First-principles data

r2SCAN+rVV10 run on Mg₅ZnCdSe₇ (Imm2), neutral missing selenium atom (v(Se)) (site 2 of 7), pure-element reservoirs, 28-atom supercell (remark: doubtful: it includes the strain energy of another functional's geometry) finished: defect formation energy = 3.21 eV
PBE run on WP2 (C2/m) finished: electronic density of states near the Fermi level (within about 0.2 eV) = 0.266 states/eV per atom
LDA run on niobium(IV) selenide (NbSe₂) (P6₃/mmc), 2D sheet, thickness 1 layer finished: electronic density of states near the Fermi level (within about 0.2 eV) = 0.694 states/eV per atom
PBE run on TaNbAl₆ (C2/m), (010) surface, film thickness 3.9 Å finished: vacuum work function = 4.18 eV
PBE run on Rb₂CaZnBr₆ (Fm-3m) (remark: doubtful) finished: harmonic average of the effective mass of holes over crystal directions = 1.254 m₀
r2SCAN+D3(BJ) run on CdI2-type magnesium diiodide, 2D sheet, 2-layer stack (remark: doubtful: the result may have an error that comes from the set-up or the analysis) finished: me* = 0.40 m₀
PBEsol run on Au4BrCl3 (Imm2) finished: harmonic average of the effective mass of holes over crystal directions = 0.363 m₀, highest zone-center phonon frequency of the computed cell = 336.1 cm-1, E_mix (ref. AuCl and AuBr, both I41/amd) = -0.105 meV atom⁻¹
PBE run on Li2GeS3 (Cc) finished: E_f = -0.91 eV/atom
PBE run on BiCuSeO (P4/nmm), (100) surface, film thickness 5.9 Å finished: surface energy per unit area = 0.46 J/m²
PBEsol run on silicon ditelluride (SiTe₂) (I-42d), (110) surface, film thickness 15.5 Å finished: conduction band minimum below the vacuum level = 4.53 eV
r2SCAN+rVV10 run on IrPtSi₂ (Pmn2₁) finished: electronic density of states near the Fermi level (within about 0.4 eV) = 0.130 states/eV per atom
r2SCAN run on Pd₆ZnPb (P4/mmm), neutral missing palladium atom (v(Pd)) (site 2 of 2), pure-element reservoirs, 32-atom supercell finished: defect formation energy = 1.02 eV
LDA run on Fe2Ni, (10-10) film, about 10 Å thick ({211} on the underlying cubic axes) finished: magnetization M = 1.85 μB/atom
PBE run on rutile titanium(IV) oxide, (110) surface, film thickness 6.4 Å finished: IP = 7.57 eV [experimental value: ionisation energy 8 eV ((110) face)]
PBE0@PBE run on In₆Se₅S (Cm), 2D sheet, 2-layer stack finished: calculated band gap = 2.32 eV
PBE run on Ge₂Si (P3m1), arsenic-on-silicon substitution (As(Si)) (site 3 of 4), 1 out of 12 (remark: doubtful: it includes the strain energy of another functional's geometry) finished: substitutional energy = 0.50 eV
PBEsol run on face-centered cubic palladium, (111) surface, film thickness 9.0 Å finished: average nearest-neighbor distance ⟨dNN⟩ = 2.734 Å, height difference between the highest and lowest nuclei in the film = 6.698 Å, shortest interatomic distance = 2.728 Å
PBE run on Mo₃Te₅Se, 2D sheet finished: calculated band gap = 1.15 eV
vdW-DF-C09 run on Ta₂WMoSe₈ (Pmm2), neutral missing selenium atom (v(Se)) (next to 2 Mo and 1 Ta), pure-element reservoirs, 24-atom supercell (remark: doubtful: it includes the strain energy of another functional's geometry) finished: defect formation energy = 3.04 eV
HSE06@PBE run on MgZnGe₂O₆ (R3), neutral antisite magnesium on the zinc sublattice (Mg(Zn)), supercell of 40 atoms finished: calculated maximum bandgap in the neighbourhood of the Fermi energy = 5.054 eV, calculated energy separation between the highest filled and lowest empty states = 5.054 eV
PBEsol run on disodium selenite (Na₂SeO₃) (P321), neutral missing selenium atom (v(Se)), supercell of 36 atoms finished: total spin moment per cell = 2 Bohr magnetons, largest on-site spin moment = 0.546 Bohr magnetons
PBE+D3(BJ) run on Al₅GaSe₆, 2D sheet (remark: doubtful) finished: IP = 5.39 eV
LDA run on rutile vanadium(IV) oxide (P4₂/mnm), (001) surface, film thickness 4.2 Å finished: electronic density of states near the Fermi level (within about 0.2 eV) = 0.361 states/eV per atom, spin polarisation near the Fermi level = 91.18 %, largest on-site spin moment = 0.792 Bohr magnetons
PBE run on NiCuAl₂ (Cm), iron-on-copper substitution (Fe(Cu)), with 25% iron finished: electronic density of states near the Fermi level (within about 0.4 eV) = 0.353 states/eV per atom, spin polarisation near the Fermi level = -13.16 %, total spin moment per cell = 0.929 Bohr magnetons, largest on-site spin moment = 1.151 Bohr magnetons
PBEsol run on Sc₂InAl₃N₆ (P31m) finished: E_f = -1.25 eV/atom
r2SCAN run on Na₈Se₃S (Pm-3m) finished: harmonic average of the effective mass of holes over crystal directions = 0.921 m₀
PET-OMAD-S (machine-learned potential) run on boron antimonide (BSb) (F-43m) finished: Hill shear modulus = 70.69 GPa, VRH-averaged elastic modulus E = 171.3 GPa, elastic modulus C11 = 167.6 GPa, elastic modulus C12 = 64.75 GPa, elastic modulus C44 = 87.47 GPa, polycrystalline Poisson's ratio ν (Hill average) = 0.212
PBEsol run on Na₂LiTe₃ (Cmcm) finished: electronic density of states near the Fermi level (within about 0.4 eV) = 0.348 states/eV per atom
PET-OMat-S (machine-learned potential) run on Hf2VC3 (Immm) finished: E_f = -0.73 eV/atom
rVV10 run on Ge₂SeS (Pm) finished: mass density = 4.545 g/cc, average nearest-neighbor distance ⟨dNN⟩ = 2.581 Å, mean S–neighbor distance (3 nearest neighbors) = 2.558 Å, mean Se–neighbor distance (3 nearest neighbors) = 2.707 Å
SevenNet-0 (machine-learned potential) run on Ga₅AsSb₄ (Imm2) finished: B0 = 43 GPa
PBEsol run on TaTiSi2 (Pmc21), (010) surface, 14.9 Å film (remark: doubtful) finished: N(EF) = 0.527 states/eV per atom